Simulation summary

With HSE06, we obtain for AgCu2Ir (P4/mmm, #123) (at a pressure of 5 GPa) a calculated band gap of 0.00 eV.

Calculations on Al6As4GaP3 (R3m, #160) with PBEsol yield a calculated band gap of 1.09 eV.

With DD-RSH-CAM, we obtain for KBiS2 (R3m) (at 3 GPa) a calculated band gap of 2.33 eV. Experiment gives KBiS2 (R-3m) at ambient pressure a band gap of 1.55 eV (powder, diffuse reflectance).

Calculations on LiSi (P3m1, #156) with vdW-DF yield a calculated band gap of 0.00 eV.